Calculated properties

[HSE06] tetragonal Pb₄SSe₂Te [P4/mmm, tetragonal], (001) biaxial strain, ε = -1%: calculated smallest direct gap = 0.468 eV
[HSE06] monoclinic InGa₃N₄ [Pm, monoclinic]: calculated band gap = 2.19 eV; vs measured: In0.25Ga0.75N (alloy, wurtzite, P63mc): band gap 2.71 eV (film, spectroscopic ellipsometry)
[HSE06] orthorhombic CoNiFe [Imm2, orthorhombic]: average volume per atom = 11.9 Å3/atom
[MACE-MPA-0 (machine-learned potential)] tetragonal YPd₆Ga [P4/mmm, tetragonal] (remark: without LO-TO splitting): maximum zone-center phonon frequency (no LO-TO splitting) = 185 1/cm
[HSE12] InAl3AsSb3 [R3m]: calculated smallest direct gap = 0.656 eV
[PET-OMat-S (machine-learned potential)] Mn3Co4Ge [I4/mmm], +1.6% biaxial strain in the (100) plane: average volume per atom = 11.8 Å3/atom
[PBEsol] rhombohedral Mg₆CdO₇ [R3̄m, rhombohedral]: directionally averaged long-wavelength refractive index = 1.895, signed birefringence (nε − nω) = -0.001
[rVV10] Nb2SnS6 [P-3m1]: second-order elastic constant C33 = 46.87 GPa, second-order elastic constant C44 = 12.49 GPa, Poisson's ratio from the Hill-averaged bulk and shear moduli = 0.247
[HSE06] rhombohedral Mg₂Cd₃S₄Se [R3m, rhombohedral], (101̄0) biaxial strain, ε = -1.5%: cell parameter a = 4.169 Å, length of lattice vector c = 49.95 Å, ρ = 3.993 g/cm3, mean distance to the closest neighbouring atom = 2.498 Å, smallest first-neighbour distance of sulfur = 2.432 Å, maximum distance from S to its first-shell neighbors = 2.538 Å
[PBEsol] monoclinic Ga₂SeTe₂ [Cc, monoclinic], (010) biaxial strain, ε∥ = -1.5%, ε⊥ = 0 (remark: doubtful): mean electronic dielectric constant ε∞ = 10.30, directionally averaged long-wavelength refractive index = 3.210
[TASK] monoclinic Ba₆S₅Te [C2/m, monoclinic], +4.5% [001]/[010] shear strain: calculated band gap = 3.39 eV
[r2SCAN+SOC] rhombohedral WV₂TaC₄ [R3m, rhombohedral]: average volume per atom = 9.9 Å3/atom
[rMS-RPBEl] tetragonal Ti₃NbW₂Al₂ [I4mm, tetragonal]: density of electronic states g(E) within roughly 0.4 eV on either side of the Fermi level = 0.598 states/eV per atom, Ti₂WAl–Nb₂WAl mixing energy (P4/mmm endmembers as reference) = -17.13 meV atom⁻¹
[MACE-MPA-0 (machine-learned potential)] tetragonal CuAu₂AsSe₄ [I4̄2m, tetragonal] (remark: doubtful: the cell and its end members may not have kept one structure): Cu₃AsSe₄–Au₃AsSe₄ mixing energy (I4̄2m endmembers as reference) = 7.126 meV atom⁻¹
[PBEsol on HSE06 bands + SOC] rhombohedral TiSi₃C₄ [R3m, rhombohedral]: isotropic average of the electron mobility at room temperature = 123.7 cm²/Vs, electron mobility in the ab plane at room temperature = 166.6 cm²/Vs, μn (∥ c, T = 300 K) = 37.81 cm²/Vs, direction-averaged hole drift mobility at room temperature = 82.84 cm²/Vs, hole mobility perpendicular to the c axis at room temperature = 112.9 cm²/Vs, hole drift mobility μp (∥ c, T = 300 K) = 22.68 cm²/Vs
[optB86b-vdW] rhombohedral lanthanum ferrite [R3̄c, rhombohedral], uniaxially strained by -3% along [0001], zero transverse strain: net magnetization = 0.63 Bohr magnetons per atom; vs measured: unstrained LaFeO3 (orthorhombic perovskite, Pnma): saturation moment per atom 0.0088 μB (single crystal, in a saturating field, weak ferromagnetic moment of canted antiferromagnet)